Sr3SSe2 [Immm] was studied in SCAN+rVV10, where its volume equals 29.4 Å³ per atom.
ordered Cd0.8Zn0.2S0.8Se0.2 [R3m] (biaxially strained by +2.4% in the (0001) plane) was studied in r²SCAN, where its volume equals 25.5 Å³ per atom.
Within SevenNet-l3i5 (machine-learned potential), ordered W0.5Mo0.5 [P21/m] is found to have a volume of 16.1 Å³ per atom.
Within GGA-PBEsol, GaAlNAs [Pmn21] is found to have a volume of 15.5 Å³ per atom.
Ga3P2As [C2/m] was studied in GGA-PBEsol, where its volume equals 21.1 Å³ per atom.
Hg3Ga3S3Te2Se [P31m] was studied in HSE06+D3(BJ), where its volume equals 23.9 Å³ per atom.
Ba3SrNb2O9 [P-3m1] (biaxially strained by -3% in the (10-10) plane) was studied in SevenNet-0 (machine-learned potential), where its volume equals 15.8 Å³ per atom. In the lab, unstrained Ba3SrNb2O9 (P63/mmc) shows a volume of 16.33 Å³/atom (diffraction).
Cs2AgInCl6 double perovskite [Fm-3m] was studied in GGA-PBEsol, where its volume equals 28.0 Å³ per atom. Experiment gives it a volume of 28.68 Å³/atom (213 K, diffraction).
Zr2Pt2GaAs [I-42d] was studied in r²SCAN, where its volume equals 19.7 Å³ per atom.
MnFe2 [Cmcm] was studied in PET-OMat-S (machine-learned potential), where its volume equals 10.2 Å³ per atom.
Within GGA-PBEsol, ordered KAuSe0.5S0.5 [Pmc21] is found to have a volume of 31.7 Å³ per atom.
Ga2NAs [P-4m2] was studied in SevenNet-l3i5+D3(BJ) (machine-learned potential) (remark: doubtful: it relaxed to a cell whose proportions differ from the given one's by over 8%), where its volume equals 16.3 Å³ per atom.
BaRhSi3 [Fmm2] was studied in GGA-PBEsol, where its volume equals 18.8 Å³ per atom.
TiNbRu6 [P4/mmm] was studied in OFR2, where its volume equals 14.1 Å³ per atom.
Within HSE06+D3(BJ), V3S5Se [P3m1] is found to have a volume of 16.6 Å³ per atom.
ordered MoS1.5Se0.5 [Pm] was studied in HSE06+D3(BJ), where its volume equals 17.1 Å³ per atom.